Calculated properties

A (0001) film of Si3N4 (about 7 Å thick, with Sb for the outermost N) was studied in GLLB-SC, where its calculated smallest valence-to-conduction band gap at the same k-point equals 3.083 eV.

Au3 Mg2 (P-3m1) was studied in PBEsol, where its mean atomic volume equals 19.6 Å3/atom.

Te substituting for S (TeS) in a sheet of B6 C3 S2 Se1 (1 out of 6) was studied in PBEsol, where its calculated largest E_g near the Fermi energy equals 0.723 eV and its calculated energy gap between occupied and unoccupied states equals 0.723 eV.

As measured, MoS2 (2H monolayer, P63/mmc) has an ionisation energy of 6.02 eV (monolayer, UPS). Within LDA, a sheet of 3R-MoS2 (R3m) (1 layer) is found to have an ionization potential (IP) of 6.20 eV.

Within r2SCAN, P substituting for Se (PSe) in Cd1 Se1 Sn2 Te2 (P3m1) (1 out of 4) is found to have a unit-cell edge length a of 4.329 Å, a lattice constant c of 10.60 Å, a ⟨d_NN⟩ (dopant site, 6-fold coordination) of 2.835 Å and a per-atom volume change ΔV/V_0 of -2.026 %.

Within PBEsol, Ga substituting for Si (GaSi) in Ge2 Pb1 Si1 (P-4m2) (1 out of 8) (remark: doubtful) is found to have an electronic DOS in a window of about ±0.4 eV centered on the Fermi energy of 0.165 states/eV per atom.

Experimentally, V2O5 (Pmmn) has an optical gap of 2.47 eV (orthorhombic alpha-V2O5, powder, UV-Vis absorption). Within HSEsol, α-V2O5 (Pmmn) is found to have a calculated band gap E_g of 3.22 eV.

The (110) facet of thortveitite (Sc2Si2O7) (10.3 Å thin film) was studied in PBEsol, where its ionization potential (IP) equals 7.11 eV.

Within PBEsol, Ge2SnN4 (Pm) is found to have a Voigt–Reuss–Hill shear modulus of 45.58 GPa, a Hill-averaged Young's modulus of 121.0 GPa and a highest phonon frequency at q = 0 for the cell used in the calculation of 870.1 1/cm.

The (100) facet of Mo1 Si6 W2 (C2/m) (3.9 Å thin film) was studied in PBE, where its electronic DOS in a window of about ±0.2 eV centered on the Fermi energy equals 1.119 states/eV per atom.

Measurements on TaC (Fm-3m) find a volume of 11.04 Å³/atom (diffraction). Within PBEsol, rocksalt TaC (Fm-3m) is found to have a mean atomic volume of 11.0 Å3/atom.

Zr substituting for Sn (site 2 of 2) in MoReSn2S8 (Pmm2) (1 in 4) was studied in LDA, where its electronic DOS in a window of about ±0.4 eV centered on the Fermi energy equals 0.319 states/eV per atom.